We ran r2SCAN meta-GGA on SrLa2TiO6 (space group No. 12) and found that its reciprocal of the direction-averaged inverse hole effective mass is 1.653 m₀.
When Hf4RhZn (space group P4/mmm) (+3% biaxial strain in the (001) plane, other dimensions held) is calculated with r2SCAN meta-GGA (remark: without LO-TO splitting), the highest phonon wavenumber at q = 0 (without LO–TO splitting) is 165 1/cm.
When MnP-type platinum monogermanide is calculated with rSCAN (remark: doubtful: it includes the strain energy of another functional's geometry), the ΔH_f is -0.5 eV per atom. Experiment gives it a formation enthalpy of -90.79 kJ/mol (direct synthesis calorimetry).
When Zr2Ir3Cd2 (space group No. 166) (ε_[1-100] = +2.4%, uniaxial) is calculated with r2SCAN meta-GGA (remark: without LO-TO splitting), the highest phonon wavenumber at q = 0 (without LO–TO splitting) is 199 1/cm.
When Cs2K2Mg4SbP3 (space group No. 107) is calculated with HSE06 hybrid DFT, the calculated VBM–CBM gap is 1.9 eV.
When PrIrPt (space group Imma) (-3% uniaxial strain along [100]) is calculated with r2SCAN meta-GGA, the density of electronic states g(E) within roughly 0.2 eV on either side of the Fermi level is 0.862 states/eV per atom, the DOS spin polarization near E_F is 33.14 %, the maximum atom-resolved spin moment is 1.986 μ_B, the E_strain is 11.33 meV per atom and the uniaxial stress σ (positive in tension) is -6.631 GPa.
When wurtzite aluminum nitride (space group No. 186) is calculated with optB88-vdW, the calculated VBM–CBM gap is 4.3 eV. In experiments on it, the band gap is 6.28 eV.
When Ga2AlPAs2 (space group No. 119) is calculated with r²SCAN+D3(BJ) (remark: doubtful: it includes the strain energy of another functional's geometry), the ΔH_f is -0.5 eV per atom.
When ZrAgInSn (space group Pmmm) is calculated with DFT (PBEsol), the electron-phonon resistivity at 300 K is 15 uOhm cm.
We ran HSE06 hybrid DFT on ZnPb3S3Se (space group R3m) and found that its calculated minimum vertical band gap is 0.908 eV.
We ran HSE12s+SOC on PdAl (space group P213) and found that its minimum optical phonon frequency ω_min at the Γ point (imaginary modes negative) is 125.7 1/cm.
We ran OFR2 on Hf2PdN (space group No. 160) and found that its calculated VBM–CBM gap is 0.0 eV.